Computed values

## InS, freestanding sheet
HSE06 results
ionisation energy: 6.89 eV

## Si2CGe in R3m, neutral Si vacancy (4-fold site), 28-atom cell
LDA results
maximum host-atom displacement Δr_max: 0.432 Å

## ordered WGe0.5Si1.5 in Amm2, (010) slab, film thickness 9.2 Å
PBEsol results
work function: 4.47 eV

## graphite (C) in P63/mmc, freestanding sheet, 1L
vdW-DF2 results
remark: doubtful
work function: 4.51 eV
measured: C (graphene, P63/mmc): work function 4.6 eV (monolayer)

## ordered Sn0.5Ge0.5 in C2/m
PBEsol results
shortest interatomic distance d_min: 2.651 Å

## ordered W0.5Mo0.5SSe in Cm, freestanding sheet, 2L
HSE06@PBE results
calculated energy gap: 1.65 eV
measured: W0.5Mo0.5SSe (alloy, P63/mmc): optical gap 1.74 eV (nanostructure, UV-Vis absorbance)

## akimotoite (MgSiO3)
optB88-vdW results
calculated Eg (direct): 6.652 eV
measured: MgSiO3 (enstatite, Pbca): band gap 8.8 eV (300 K, normal-incidence specular reflectance)

## rhombohedral Bi2Se3 in R-3m, freestanding sheet, 1L
HSE06@PBE results
calculated Eg (direct): 1.753 eV
measured: Bi2Se3 (tetradymite-type layered, R-3m): optical gap 0.52 eV (few layers, film, 6 layers, optical absorption)

## thenardite (Na2SO4)
HSE06+D3(BJ) results
calculated largest Eg near the Fermi energy: 7.108 eV
calculated energy gap between occupied and unoccupied states: 7.108 eV

## alpha-cristobalite-like CO2, (001) slab, film thickness 4.2 Å
r²SCAN+D3(BJ) results
EA: 3.46 eV

## Ge3Si2C in P3m1, (11-20) surface, 3.7 Å film
PBEsol results
surface energy γ: 0.74 J m⁻²

## RuNi in P4/mmm, (110) slab, film thickness 5.4 Å
RPBE results
work function: 4.45 eV